Calculated properties

ordered HfS1.25Se0.5Te0.25 (Cm, #8), neutral S-site vacancy (site 2 of 5), 24 atoms per supercell, pure elements as reference by r²SCAN+rVV10 -> E_f 4.79 eV
KZnScCl6 (potassium zinc scandium chloride) (C2, #5) by HSE06 hybrid DFT -> volume per atom 28.2 Å³ per atom
In2ZrSe3 (indium zirconium selenide) (P21/m, #11) by DFT-LDA (remark: doubtful: it includes the strain energy of another functional's geometry) -> formation energy -0.82 eV per atom
MgGd3O (R-3m), Zn substituting for Mg, 1 in 6 by HSE06 hybrid DFT (remark: doubtful: the result may have an error that comes from the set-up or the analysis) -> total spin magnetic moment of the cell 0.009 μB
Ba2CuAgAs2 (barium copper silver arsenide) (Amm2, #38) by DFT (PBEsol) -> DOS within ~0.4 eV of EF 0.116 states/eV per atom
monoclinic wolframite NbScO4, Sn-on-Nb substitution, 1/8 substitution by r2SCAN meta-GGA -> total spin magnetic moment of the cell 1 μB, max. atomic spin moment ms 0.267 μB
Ti3CrN4 (titanium chromium nitride) (Pmmm, #47) by HSE06 hybrid DFT -> DOS within ~0.4 eV of EF 0.284 states/eV per atom, spin polarisation near the Fermi level -4.59 %, max. atomic spin moment ms 2.457 μB
VHf2CN2 (P3m1, #156), (11-20) surface plane, film thickness 9.4 Å by MACE-MPA-0 (machine-learned potential) -> surface energy σ 2.34 J m⁻²
RuAsSe (P21/c, #14), Br-on-Se substitution, 1/12 substitution by BEEF-vdW -> total spin magnetic moment of the cell 1 μB, max. atomic spin moment ms 0.314 μB
In9Sn2Bi (P4/mmm), neutral In interstitial, 24-atom cell by r2SCAN meta-GGA (remark: doubtful) -> DOS within ~0.4 eV of EF 0.438 states/eV per atom
Ca2MgAu intermetallic (P4/mmm, #123), (110) surface plane, film thickness 10.2 Å by SG4 (remark: doubtful: it includes the strain energy of another functional's geometry) -> surface energy σ 0.67 J m⁻²
Sc2Te3 (scandium telluride) (P-1, #2) by SOGGA11 -> calculated maximum gap around the Fermi energy 0.275 eV, calculated energy of the lowest unoccupied state relative to the highest occupied state 0.275 eV
1T-HfTe2 (P-3m1, #164) by MS-PBEl -> DOS within ~0.4 eV of EF 0.258 states/eV per atom
ordered NbWS2.5Se1.5 (Pm, #6), P-on-Se substitution (site 1 of 3), 1/6 substitution by rev-vdW-DF2 -> DOS within ~0.4 eV of EF 0.531 states/eV per atom
Ta4Co3Ir3Al6 (Fmm2) by SOGGA -> calculated VBM–CBM gap 0.00 eV
HfNb4WC4 (hafnium niobium tungsten carbide) (P-1, #2) by r²SCAN+SOC -> DOS within ~0.4 eV of EF 0.398 states/eV per atom
AgNCO (R-3, #148), Co-on-Ag substitution, doped with 8.33% cobalt by r²SCAN+rVV10 -> total spin magnetic moment of the cell 2 μB, max. atomic spin moment ms 1.867 μB
ordered Mg2Si0.25Ge0.75 (Pm-3m, #221), Bi-on-Ge substitution, 1/6 substitution by HSE06 hybrid DFT -> substitutional energy 0.60 eV
Cd8ZrTi3O16 (P2) by r2SCAN meta-GGA -> formation energy -2.20 eV per atom
K2AcBiSe4 (P2/m), neutral Bi vacancy, 32-atom cell by r2SCAN meta-GGA -> total spin magnetic moment of the cell 3 μB, max. atomic spin moment ms 0.303 μB
Ti2Co3IrPt2 intermetallic (C2/m, #12) by DFT (PBEsol) -> net magnetization 0.28 μ_B/atom
PdAu2Sn2 intermetallic (C2/c, #15), (001) surface plane, film thickness 6.6 Å by HSE06 hybrid DFT (remark: doubtful: it includes the strain energy of another functional's geometry) -> surface energy σ 0.68 J m⁻²
MgZn5O6 (P2), neutral O vacancy (next to 4 Zn), 24-atom cell by r2SCAN meta-GGA -> calculated maximum gap around the Fermi energy 2.072 eV, calculated energy of the lowest unoccupied state relative to the highest occupied state 2.072 eV
K2W2O7 (potassium tungsten oxide) (P21/c, #14) by r2SCAN meta-GGA -> volume per atom 14.6 Å³ per atom [lab value: volume 14.36 Å³/atom (diffraction)]
ordered In0.375Ga0.625P0.25As0.75 (P1, #1), Mg-on-In substitution (site 3 of 3), 1/6 substitution by HSE06 hybrid DFT -> calculated maximum gap around the Fermi energy 0.763 eV, calculated energy of the lowest unoccupied state relative to the highest occupied state 0.000 eV
Hf6PtSn intermetallic (Pm-3, #200), neutral antisite Hf on the Pt sublattice, 32 atoms per supercell by r2SCAN meta-GGA -> DOS within ~0.4 eV of EF 1.040 states/eV per atom
stannite-type SnHgCu2Te4, Cr-on-Hg substitution, 1/4 substitution by SevenNet-l3i5 (machine-learned potential) -> substitutional energy 0.39 eV
Ca2Pd4InSn intermetallic, film, in (10-10) orientation,, thickness of about 8 Å, with substitution of the outermost Ca by Sr by DFT (PBEsol) -> work function φ 3.26 eV
Co3PdN (Pm-3m), neutral N vacancy, 40-atom cell, from the pure elements by r2SCAN meta-GGA -> E_f 0.72 eV
ZrBaGeO5 (C2/c, #15), Al-on-Ge substitution, 1/4 substitution by r²SCANh -> calculated maximum gap around the Fermi energy 3.299 eV, calculated energy of the lowest unoccupied state relative to the highest occupied state 1.937 eV, total spin magnetic moment of the cell 1 μB, max. atomic spin moment ms 0.724 μB
La2Pd6Al intermetallic (P-3m1, #164), (10-10) surface plane, film thickness 9.9 Å by HSE12s (remark: doubtful: it includes the strain energy of another functional's geometry) -> surface energy σ 1.26 J m⁻²
Co2InAg3Cu4 intermetallic (Amm2, #38) by HSE06 hybrid DFT -> net magnetization 0.36 μ_B/atom